Formula  Symmetry  System  Functional  Result  measured
BiGeSb3Te7  P3m1  -  GLLB-SC  average electron effective mass 0.13 m_0  -
fluorite F2Mg  Fm-3m  -  DFT (PBE)  compression modulus 106 GPa  F2Mg (rutile, P42/mnm): bulk modulus 101.6 GPa (isothermal, converted from adiabatic, ultrasonic)
PbFCl-type ClFSr  -  +2.4% biaxial (001) strain at constant perpendicular cell length  DFT (PBEsol)  lowest ω_opt(Γ) (< 0 if imaginary) 100.2 cm-1; ⟨ε_∞⟩ 2.931; zero-frequency electronic refractive index (directional average) 1.712; Δn (n_e − n_o) -0.016  unstrained ClFSr (P4/nmm): electronic permittivity 2.71 (in the basal plane), refractive index 1.627 (at 589 nm, least principal value)
rock-salt CTa  -  -  LAK  N(E) within ~0.2 eV of E_F 0.301 states/eV per atom; average Fermi velocity 10.18 10⁵ m/s  -
Ir3O8Rh  Cmmm  -  DFT-LDA  compression modulus 313 GPa  -
Ag2Ir3Pt  P4mm  -  DFT (PBE)  electronic DOS g(E_F) 0.720 states/eV per atom  -
Al6PAs5  P3m1  -  PET-OMAD-S (machine-learned potential)  second-order elastic constant C44 32.60 GPa; VRH Poisson's ratio 0.274; Vickers hardness H_V from an empirical formula 5.607 GPa; polycrystalline P-wave velocity 5.843 km/s; shear sound speed (polycrystalline) 3.259 km/s; Θ_D (elastic) 382.9 K  -
GaN  -  -  GW (G0W0@PBEsol)  theoretical band gap 3.16 eV  band gap 3.4 eV (2H)
BaCaO6Ti2  P4/mmm  +1.5% (001) biaxial strain  DFT (PBEsol)  average electron effective mass 0.57 m_0  -
Br3KNa  R-3c  -  DFT (PBE)  density 2.989 g/cm^3; average nearest-neighbor distance 2.999 Å; unit-cell parameter a 8.399 Å; cell length c 16.46 Å; avg. NN distance at the Na site (6 neighbors) 2.902 Å  -
Ge7Si  P3m1  -  GFN1-xTB (tight binding)  compression modulus 70 GPa  -
BiHf2NaO6  P4/mmm  -  PBE0@PBE  theoretical band gap 4.19 eV  -